DFT results

monoclinic Bi2Se3 (#12) | r²SCAN+rVV10 | pressure derivative of the band gap: -119 meV/GPa | theoretical bandgap volume deformation potential αV: 2.64 eV | theoretical volume deformation potential of the minimum direct band gap: 3.07 eV | K: 22.2 GPa; vs observed: Bi2Se3 (R-3m): bulk modulus = 32.9 GPa (powder, equation-of-state fit)
monoclinic C4H2N5O6Rb (#7) | r²SCAN+rVV10 | pressure derivative of the band gap: -34.3 meV/GPa | theoretical bandgap volume deformation potential αV: 0.72 eV | theoretical volume deformation potential of the minimum direct band gap: 0.81 eV | K: 20.9 GPa
monoclinic Sr3Sc2MoO9 (#12) | DFT (r2SCAN) | pressure derivative of the band gap: -1.0 meV/GPa | theoretical bandgap volume deformation potential αV: 0.15 eV | theoretical volume deformation potential of the minimum direct band gap: -0.04 eV | K: 148 GPa
monoclinic La2TiVO6 (#14) | r²SCAN+U | pressure derivative of the band gap: -14.6 meV/GPa | theoretical bandgap volume deformation potential αV: 2.40 eV | theoretical volume deformation potential of the minimum direct band gap: 2.13 eV | fractional change in magnetic moment per fractional change in volume: 0.38 | K: 164 GPa
orthorhombic perovskite NdTiO3 | r²SCAN+U (remark: 4f levels left out; 4f moments left out) | pressure derivative of the band gap: -15.7 meV/GPa | theoretical bandgap volume deformation potential αV: 2.87 eV | theoretical volume deformation potential of the minimum direct band gap: 2.87 eV | fractional change in magnetic moment per fractional change in volume: 0.10 | K: 183 GPa
monoclinic C2H8Co3O10S2 (#14) | r²SCAN+rVV10 | pressure derivative of the band gap: -26.7 meV/GPa | theoretical bandgap volume deformation potential αV: 1.12 eV | theoretical volume deformation potential of the minimum direct band gap: 1.08 eV | fractional change in magnetic moment per fractional change in volume: 0.02 | K: 41.9 GPa
NaGe2VO6 (C2/c) | r²SCAN+U | pressure derivative of the band gap: 4.9 meV/GPa | theoretical bandgap volume deformation potential αV: -0.45 eV | theoretical volume deformation potential of the minimum direct band gap: -0.45 eV | fractional change in magnetic moment per fractional change in volume: 0.10 | K: 91.8 GPa
PbPdSi(P2O7)2 (P21/m) | DFT (r2SCAN) | pressure derivative of the band gap: 30.9 meV/GPa | theoretical bandgap volume deformation potential αV: -1.89 eV | theoretical volume deformation potential of the minimum direct band gap: -2.19 eV | K: 61.0 GPa